{"formula": "NbWSe4", "sg": "P-3m1", "case": "-2.4% biaxial strain in the (0001) plane, other dimensions held", "xc": "r2SCAN+D3(BJ)", "electronic DOS in a window of about ±0.4 eV centered on the Fermi energy [states/eV per atom]": 0.383, "E_strained − E_unstrained [meV per atom]": 18.19, "mean in-plane stress (negative in compression) [GPa]": -5.867}
{"formula": "PbSiGe2", "sg": "P-4m2", "case": "uniaxial strain ε = -2% along [110]", "xc": "DFT-PBEsol", "electronic DOS in a window of about ±0.4 eV centered on the Fermi energy [states/eV per atom]": 0.155, "E_strained − E_unstrained [meV per atom]": 1.992, "axial stress under uniaxial loading (tensile positive) [GPa]": -1.154}
{"formula": "Ta3CN2", "sg": "Ima2", "xc": "DFT (LDA)", "electronic DOS in a window of about ±0.4 eV centered on the Fermi energy [states/eV per atom]": 0.218}
{"formula": "hafnium zirconium niobium oxide (Hf2ZrNbO8)", "sg": "Amm2", "case": "(010) biaxial strain, ε = +0.5%", "xc": "rev-vdW-DF2", "remark": "doubtful: the average over energy may be far from the value at the Fermi level itself, and can even change the other way", "electronic DOS in a window of about ±0.4 eV centered on the Fermi energy [states/eV per atom]": 0.303}
{"formula": "Be-Co compound Be12Co", "sg": "I4/mmm", "xc": "DFT-PBEsol", "electronic DOS in a window of about ±0.4 eV centered on the Fermi energy [states/eV per atom]": 0.164}
{"formula": "Ru-Co compound RuCo6", "sg": "Cmcm", "xc": "DFT-r2SCAN", "electronic DOS in a window of about ±0.4 eV centered on the Fermi energy [states/eV per atom]": 0.935, "spin polarization around the Fermi energy [%]": -51.31, "maximum local spin moment [μ_B]": 1.943}
{"formula": "hafnium niobium titanium silicide (Hf2NbTi5Si8)", "sg": "Pmm2", "xc": "DFT-PBEsol", "electronic DOS in a window of about ±0.4 eV centered on the Fermi energy [states/eV per atom]": 0.579}
{"formula": "vanadium tantalum niobium carbide (V3TaNb2C6)", "sg": "P-6", "xc": "optB88-vdW", "electronic DOS in a window of about ±0.4 eV centered on the Fermi energy [states/eV per atom]": 0.518}
{"formula": "niobium indium carbide (Nb4InC3)", "sg": "P6_3/mmc", "xc": "vdW-DF2", "electronic DOS in a window of about ±0.4 eV centered on the Fermi energy [states/eV per atom]": 0.277}
{"formula": "ruthenium platinum nickel silicide (Ru6PtNiSi4)", "sg": "Pm", "xc": "DFT (LDA)", "electronic DOS in a window of about ±0.4 eV centered on the Fermi energy [states/eV per atom]": 0.807}
{"formula": "cobalt mercury oxide (CoHg3O4)", "sg": "Cm", "xc": "DFT-r2SCAN", "electronic DOS in a window of about ±0.4 eV centered on the Fermi energy [states/eV per atom]": 0.292, "maximum local spin moment [μ_B]": 2.296}
{"formula": "Co6TiSiGe5", "sg": "P6mm", "xc": "LDA (VWN)", "electronic DOS in a window of about ±0.4 eV centered on the Fermi energy [states/eV per atom]": 0.784, "maximum local spin moment [μ_B]": 0.000}
{"formula": "niobium molybdenum sulfide (NbMo3S8)", "sg": "Imm2", "case": "(001) biaxial strain, ε = -0.5%", "xc": "DFT-PBE", "remark": "doubtful", "electronic DOS in a window of about ±0.4 eV centered on the Fermi energy [states/eV per atom]": 0.237}
{"formula": "TaW3S6Te2", "sg": "P3m1", "case": "uniaxial strain ε = -0.75% along [1-100]", "xc": "PBE+D3(BJ)", "electronic DOS in a window of about ±0.4 eV centered on the Fermi energy [states/eV per atom]": 0.233, "E_strained − E_unstrained [meV per atom]": 0.308, "axial stress under uniaxial loading (tensile positive) [GPa]": -0.952}
{"formula": "HfSi3C2Ge2", "sg": "P3m1", "xc": "r2SCAN+rVV10", "electronic DOS in a window of about ±0.4 eV centered on the Fermi energy [states/eV per atom]": 0.237}
{"formula": "SnSi6C4Ge3", "sg": "R3m", "xc": "AM05", "electronic DOS in a window of about ±0.4 eV centered on the Fermi energy [states/eV per atom]": 0.247}
{"formula": "La-Pd-Zn-Sn compound La2Pd2ZnSn", "sg": "Pc", "xc": "optB86b-vdW", "electronic DOS in a window of about ±0.4 eV centered on the Fermi energy [states/eV per atom]": 0.696}
{"formula": "ZrWSn2Se4S4", "sg": "C2/m", "case": "-0.75% biaxial strain in the (100) plane", "xc": "DFT-r2SCAN", "remark": "doubtful: the average over energy may be far from the value at the Fermi level itself, and can even change the other way", "electronic DOS in a window of about ±0.4 eV centered on the Fermi energy [states/eV per atom]": 0.397}
{"formula": "ZrTi3Si4", "sg": "Pm", "case": "+1% biaxial strain in the (100) plane", "xc": "DFT-PBEsol", "electronic DOS in a window of about ±0.4 eV centered on the Fermi energy [states/eV per atom]": 0.397, "E_strained − E_unstrained [meV per atom]": 2.763, "mean in-plane stress (negative in compression) [GPa]": 3.072}
{"formula": "Zr10AlSi6Sn", "sg": "P-31m", "xc": "AM05", "electronic DOS in a window of about ±0.4 eV centered on the Fermi energy [states/eV per atom]": 0.617}
{"formula": "NbW2MoSe8", "sg": "Imm2", "xc": "DFT (LDA)", "remark": "doubtful", "electronic DOS in a window of about ±0.4 eV centered on the Fermi energy [states/eV per atom]": 0.278}
{"formula": "Gd-Co-Ga-Al compound Gd2CoGa4Al4", "sg": "P4/mmm", "case": "[110]–[001] shear strain: +2.4%", "xc": "DFT-PBE", "electronic DOS in a window of about ±0.4 eV centered on the Fermi energy [states/eV per atom]": 0.420, "spin polarization around the Fermi energy [%]": -18.80, "maximum local spin moment [μ_B]": 6.778, "E_strained − E_unstrained [meV per atom]": 1.861, "shear stress [GPa]": 1.364}
{"formula": "C14 Laves phase TiFe2", "case": "(0001) biaxial strain, ε = -0.8%", "xc": "DFT (LDA)", "electronic DOS in a window of about ±0.4 eV centered on the Fermi energy [states/eV per atom]": 1.284, "spin polarization around the Fermi energy [%]": -5.05, "maximum local spin moment [μ_B]": 0.593, "E_strained − E_unstrained [meV per atom]": 2.122, "mean in-plane stress (negative in compression) [GPa]": -3.504, "experimental value": "TiFe2 (P63/mmc): ordered moment = 1.4 μB (for Fe, the largest, on the 6h site, at 4 K)"}
{"formula": "gallium aluminum indium antimonide (Ga3Al2InSb6)", "sg": "Cm", "case": "uniaxial strain ε = +1.6% along [100]", "xc": "DFT-PBEsol", "electronic DOS in a window of about ±0.4 eV centered on the Fermi energy [states/eV per atom]": 0.410}